NaCl-type gallium mononitride, ε_biax = -1% in the (111) plane; DFT (LDA); volume 9.2 Å³ per atom [experiment: unstrained GaN (P63mc): volume 11.52 Å³/atom (diffraction)]